Simulation summary

Q: What does PBE give for Pr₂Fe₁₅Ga₂C₃ (space group R3̄m)?
A: The formation energy is -0.07 eV per atom.

Task: estimate the PBE result for Sc2InGaO6 (space group P-3m1).
Answer: formation energy -2.44 eV per atom

Q: What does rev-vdW-DF2 give for HfWO₅ (space group Pmc2₁)?
A: The density is 6.473 g/cm³, the mean distance to the nearest neighbour is 1.859 Å, the lattice constant a is 3.528 Å, the lattice constant b is 11.61 Å, the lattice constant c is 5.540 Å and the mean distance from the Hf site to its 4 nearest neighbours is 1.968 Å.

Q: What does PBEsol give for TiTaAl₄ (space group Amm2) (-3% uniaxial deformation along [010])?
A: The longest distance from Ta to its first shell of neighbours is 2.970 Å and the mean transverse strain is 0.887 %.

Q: What does MACE-MPA-0 (machine-learned potential) give for PtPd₂IrSi₄ (space group Pm)?
A: The lowest optical phonon at the zone centre (negative if imaginary) is 65.31 cm⁻¹.

Q: What does GFN1-xTB (tight binding) give for TiMo₂ReS₈ (space group Pmm2) ((010) plane strained biaxially by +0.5%)?
A: The calculated band gap is 0.00 eV.

Task: estimate the vdW-DF2 result for Sr3CuFe2O6 (space group P4/mmm) (remark: doubtful: it includes the strain energy of another functional's geometry).
Answer: formation energy -2.20 eV per atom

Q: What does LDA give for ordered In₀.₅Ga₀.₂₅Al₀.₂₅N (space group Pc) ((001) plane strained biaxially by -1.6%)?
A: The calculated band gap is 1.03 eV.

Q: What does PBE give for Mg₃N₂O₈ (space group P2₁/c) (-1% uniaxial deformation along [001])?
A: The energy relative to the unstrained cell is 0.505 meV/atom and the uniaxial stress, positive in tension is -1.160 GPa.

Q: What does PBEsol give for PdAu₄Cu₃Sn₄ (space group C2/m)?
A: The density of states within about 0.4 eV of the Fermi level is 0.338 states/eV per atom.

Q: What does r2SCAN give for YInN₂ (space group P4/nmm)?
A: The hole mass (harmonic mean over directions) is 0.720 m_e.

Q: What does PBEsol+SOC give for CuPAsI (space group Pmm2)?
A: The density of states within about 0.2 eV of the Fermi level is 0.377 states/eV per atom and the mean Fermi velocity is 7.022 10⁵ m/s.

Task: estimate the PBE result for NbWTe₄ (space group P6̄m2).
Answer: density of states within about 0.2 eV of the Fermi level 0.538 states/eV per atom

Task: estimate the PBEsol result for polar orthorhombic ZrO₂ ((100) plane strained biaxially by +3%).
Answer: volume 11.7 Å³ per atom
Experimentally, unstrained ZrO2 (Pca21) has a volume of 11.28 Å³/atom (diffraction).

Task: estimate the PBE result for CdZnAl4O8 (space group F-43m) (remark: doubtful).
Answer: hole mass (harmonic mean over directions) 0.899 m_e

Q: What does PBEsol give for In₂AlN₃ (space group Immm)?
A: The volume is 11.2 Å³ per atom.